{"formula": "HgIn2O4", "sg": "Fd-3m", "xc": "r2SCAN meta-GGA", "G_Hill [GPa]": 40.76, "VRH-averaged elastic modulus E [GPa]": 111.6, "elastic tensor component C11 [GPa]": 174.8, "elastic tensor component C12 [GPa]": 124.7, "elastic tensor component C44 [GPa]": 56.46}
{"formula": "C10H18", "sg": "P21/c", "case": "1 GPa", "xc": "SCC-DFTB+LJ (tight binding)", "electron effective mass [m₀]": 1.86}
{"formula": "HfS2", "sg": "P-6m2", "xc": "GW (G0W0 from r2SCAN)", "theoretical energy band gap [eV]": 1.3, "observed": "HfS2 (P-3m1): band gap = 2.06 eV (an indirect gap, at 20 K, by optical transmittance and thermoreflectance, on a single crystal)"}
{"formula": "NiAs-type PtSn", "case": "(11-20) biaxial strain, ε = +0.75%", "xc": "DFT (PBEsol)", "D(E) averaged from about 0.2 eV below to about 0.2 eV above EF [states/eV per atom]": 0.373, "mean magnitude of the group velocity on the Fermi surface [10⁵ m/s]": 9.508, "energy relative to the unstrained structure [meV per atom]": 1.158, "average in-plane normal stress (+ tensile, − compressive) [GPa]": 1.442}
{"formula": "Si5Ge6C", "sg": "P3m1", "case": "-0.75% uniaxial strain along [0001]", "xc": "SOGGA", "volume per atom [A^3/atom]": 20}
{"formula": "IrTl2AsO8", "sg": "Cmmm", "xc": "DFT (PBEsol)", "formation energy from the elements [eV atom⁻¹]": -0.8}
{"formula": "Cs2AuBi", "sg": "Cmcm", "case": "+3% biaxial strain in the (100) plane, other dimensions held", "xc": "r2SCAN meta-GGA", "electron effective mass [m₀]": 0.23}
{"formula": "YCdAl4", "sg": "F-43m", "xc": "DFT (PBEsol)", "remark": "without LO-TO splitting", "highest phonon wavenumber at q = 0 (without LO–TO splitting) [cm⁻¹]": 398}
{"formula": "TiBr2Cl", "sg": "Amm2", "case": "(100) biaxial strain, ε = -1%", "xc": "rev-vdW-DF2", "volume per atom [A^3/atom]": 26}
{"formula": "Cs2TlCl5", "sg": "I4mm", "xc": "LAK", "electron effective mass [m₀]": 0.64}
{"formula": "MoRh8", "sg": "I4/mmm", "xc": "GFN1-xTB (tight binding)", "K0 [GPa]": 174}
{"formula": "KTlAu2I4", "sg": "I222", "case": "(010) biaxial strain, ε = -1.2%", "xc": "r2SCAN meta-GGA", "remark": "doubtful", "electron effective mass [m₀]": 1.00}
{"formula": "Y2Cr2B3", "sg": "C2/m", "xc": "DFT (PBEsol)", "formation energy from the elements [eV atom⁻¹]": -0.1}
{"formula": "Zr3Pt2NiGe3", "sg": "P3m1", "xc": "r2SCAN+SOC", "electron effective mass [m₀]": 1.18}
{"formula": "MnFe2", "sg": "Fmmm", "case": "(001) biaxial strain, ε = +1.6%", "xc": "DFT (PBEsol)", "longest Mn–neighbour distance in the first coordination sphere [Å]": 2.433, "strain perpendicular to the (001) plane [%]": -1.157}
{"formula": "Ag2Sb2MnS6", "sg": "C2/m", "xc": "DFT-LDA", "magnetic moment [μ_B/atom]": 0.3}
{"formula": "RbKH2I4", "sg": "I422", "case": "I422 order with 33% unlike pairs", "xc": "DFT (PBEsol)", "formation energy from the elements [eV atom⁻¹]": -0.9}
{"formula": "V2MoSe6", "sg": "P1", "case": "ordered P1 structure", "xc": "HSE06+D3(BJ)", "remark": "doubtful: it includes the strain energy of another functional's geometry", "formation energy from the elements [eV atom⁻¹]": -0.7}
{"formula": "VRhTe", "sg": "F-43m", "xc": "SevenNet-l3i5 (machine-learned potential)", "frequency of the lowest Γ-point optical mode (negative values denote imaginary frequencies) [cm⁻¹]": 142.4}
{"formula": "Zr2Ir3CuSi4", "sg": "P-4m2", "case": "+2% biaxial strain in the (001) plane", "xc": "r2SCAN meta-GGA", "lattice constant a [Å]": 4.004, "c lattice constant [Å]": 9.777, "volumetric mass density [g/cm3]": 9.905, "mean distance to the closest neighbouring atom [Å]": 2.481, "shortest Si nearest-neighbour distance [Å]": 2.304, "longest Si–neighbour distance in the first coordination sphere [Å]": 2.396}
{"formula": "Sr2Ti3O8", "sg": "C2/m", "xc": "evGW@r2SCAN", "theoretical energy band gap [eV]": 5.9}
{"formula": "Co7Al", "sg": "Fm-3m", "case": "(001) biaxial strain, ε = -0.8%", "xc": "SevenNet-l3i5 (machine-learned potential)", "energy relative to the unstrained structure [meV per atom]": 0.584, "average in-plane normal stress (+ tensile, − compressive) [GPa]": -1.093}
{"formula": "Sc2CoNiZn2", "sg": "C2/m", "xc": "PET-OMat-S (machine-learned potential)", "volume per atom [A^3/atom]": 15}
{"formula": "MgIrLi2", "sg": "F-43m", "xc": "mBEEF", "D(E) averaged from about 0.2 eV below to about 0.2 eV above EF [states/eV per atom]": 0.315, "ΔE (vs. I4/mmm phase) [meV per atom]": -34.35}
{"formula": "Fe2Pt7", "sg": "P-31m", "case": "uniaxial strain ε = +1% along [0001]", "xc": "MEAM (force field)", "energy relative to the unstrained structure [meV per atom]": 1.066, "uniaxial stress (+ tensile, − compressive) [GPa]": 2.354}
{"formula": "palmierite-type Ba3Nb2O8", "sg": "R-3m", "xc": "PBEsol0", "theoretical minimum direct band gap [eV]": 6.827}
{"formula": "C4H8CuN2O4", "sg": "P21/c", "case": "2 GPa", "xc": "HSE06+D3", "maximum spin magnetic moment on a single atom [μ_B]": 0.709}
{"formula": "UCdO4", "sg": "Cmmm", "case": "uniaxial strain ε = +0.8% along [001]", "xc": "r2SCAN meta-GGA", "energy relative to the unstrained structure [meV per atom]": 0.724, "uniaxial stress (+ tensile, − compressive) [GPa]": 2.033}
{"formula": "C4H12I4N2", "sg": "P-1", "case": "at 3 GPa", "xc": "rVV10", "volume per atom [A^3/atom]": 13, "observed": "C4H12I4N2 (P-1) at ambient pressure: volume = 14.74 Å³/atom (295 K, diffraction)"}
{"formula": "C22H24S2", "sg": "P-1", "xc": "GAM", "remark": "doubtful", "electron effective mass [m₀]": 4.67}
{"formula": "In2PbCl2Br2", "sg": "C2/m", "case": "+1.2% biaxial strain in the (001) plane", "xc": "DFT-LDA", "harmonic mean of the directional hole effective masses [m₀]": 0.704}
{"formula": "Hf2NbTe6", "sg": "C2/m", "xc": "r2SCAN+D3(BJ)", "mean Te-site bond distance (CN = 3) [Å]": 2.850}